Simulation summary

[DFT (PBE)] trigonal HgZnS2 (P3m1): Θ_D (elastic) = 223.9 K
[DFT (r2SCAN)] tetragonal CaRu2P2 (I4/mmm): electronic density of states near the Fermi level (within about 0.2 eV) = 0.253 states/eV per atom, free-carrier plasma energy averaged over all directions = 4.223 eV, ħω_p,ab = 3.879 eV, Drude ħω_p (c-axis component) = 4.837 eV, product of resistivity and electron mean free path, averaged over directions = 18.45 10⁻¹⁶ Ω m², basal-plane ρλ = 21.47 10⁻¹⁶ Ω m²
[DFT (PBEsol)] rhombohedral CdCS3 (R-3c): calculated density = 3.740 g/cm3, average nearest-neighbor distance = 1.897 Å, lattice parameter along the a axis = 5.990 Å, lattice constant c = 18.91 Å, S-site bond distance averaged over the first neighbor shell = 1.703 Å
[DFT (PBEsol)] B1 calcium sulfide, under uniaxial strain of +2% in the [001] direction: Voigt-Reuss-Hill Poisson ratio ν_VRH = 0.215, polycrystalline longitudinal sound velocity = 6.516 km s⁻¹, transverse elastic wave velocity in the polycrystal = 3.924 km s⁻¹, Θ_D (elastic) = 456.6 K
[DFT (PBEsol)] trigonal InGaN2 (P3m1), (0001) biaxial strain, ε = -1%: mean atomic volume = 13.2 Å^3/atom
[DFT (PBE)] w-BN (P63mc), -2.4% biaxial strain in the (10-10) plane: ΔE vs. the undeformed cell = 24.12 meV/atom, average in-plane stress (σ_xx + σ_yy)/2 (tensile > 0) = -26.88 GPa
[vdW-DF2] tetragonal TaNi3 (I4/mmm), with the lattice vectors of TaGa3: magnetization M = 0.00 μ_B/atom
[MS2] cubic ScAu2Al (Fm-3m): electronic density of states near the Fermi level (within about 0.2 eV) = 0.426 states/eV per atom, average v_F = 7.340 10⁵ m/s
[PET-OMat-S (machine-learned potential)] CaC2-type yttrium dicarbide (remark: without LO-TO splitting): highest phonon wavenumber at q = 0 (without LO–TO splitting) = 1639 cm-1
[DFT (LDA)] fluorite-type PtGa2 (Fm-3m), -3% biaxial strain in the (110) plane: electronic density of states near the Fermi level (within about 0.2 eV) = 0.384 states/eV per atom, average v_F = 10.29 10⁵ m/s
[DFT (PBEsol)] rhombohedral indium fluoride (R-3c): G_H = 20.51 GPa, polycrystalline Young's modulus (Hill) = 45.07 GPa, elastic tensor component C11 = 38.42 GPa, elastic tensor component C12 = -8.17 GPa, elastic tensor component C13 = 21.02 GPa
[DFT (PBE)] Na2Te (Fm-3m): mean atomic volume = 33.4 Å^3/atom [experimental value: volume 32.42 Å³/atom (diffraction)]
[PET-MAD-S 1.6 (machine-learned potential)] tetragonal TiNbWAl5 (P4/mmm): formation energy = -0.25 eV atom⁻¹
[LAK] TaMo3 (P4/mmm), on the lattice of WMo3 (remark: doubtful): electronic density of states near the Fermi level (within about 0.2 eV) = 0.457 states/eV per atom
[PBE+D3(BJ)] CdCl2-type cadmium bromide (R-3m), at a pressure of 1 GPa: ΔV/V_0 = -4.401 %
[PET-MAD-S 1.6 (machine-learned potential)] TiInN2 (P4/mmm), 1 + 1 superlattice: bulk elastic modulus = 217 GPa